Calculated properties

formula; space group; method; formation energy [eV per atom]; observed
tolbachite (Cl2Cu); -; GGA-PBEsol; -0.56; formation enthalpy = -220 kJ/mol (298 K)
hexagonal CW; P-6m2, hexagonal; r2SCAN0; -0.18; formation enthalpy = -40.1 kJ/mol (at 298 K, by combustion calorimetry)
Os2Si3; Pbcn, orthorhombic; RPBE; -0.41; formation enthalpy = -49.5 kcal/mol (298 K)
In4P6S18; P21/c, monoclinic; r2SCAN0; -0.53; -
C54 TiSi2; Fddd; LAK; -0.42; formation enthalpy = -171 kJ/mol, or -0.591 eV/atom (solute-solvent drop calorimetry)
Fe3Y; R-3m, rhombohedral; HSE06+D3; 0.03; -
CdCr2S4 thiospinel; -; vdW-DF3-opt2; -0.75; -
IrGe; Pnma; RPBE; -0.28; formation enthalpy = -66.21 kJ/mol (direct synthesis calorimetry)
ZrSeS; P3m1; revPBE+D3; -1.48; -
IrNa2O3; C2/m, monoclinic; GGA-PBEsol; -1.24; -
B1 INa; -; BLYP; -1.36; formation enthalpy = -287.7 kJ/mol (compiled standard enthalpy)
NiAs-type PtSn; -; HSE; -0.70; formation enthalpy = -117.2 kJ/mol (298 K, direct calorimetry)
Eu2Ge2OS6Zn; P-421m, tetragonal; r²SCAN; -1.42; -
pyrite-type NiSe2; Pa-3; r²SCAN; -0.33; formation enthalpy = -115.5 kJ/mol (298.15 K, direct reaction calorimetry)
Cs2Hg3S4; Ibam, orthorhombic; r2SCAN+rVV10, corrected for spin-orbit coupling; -0.76; -
MnSn2; I4/mcm; GGA-PBEsol; 0.00; formation enthalpy = -27.4 kJ/mol (tetragonal, 298 K)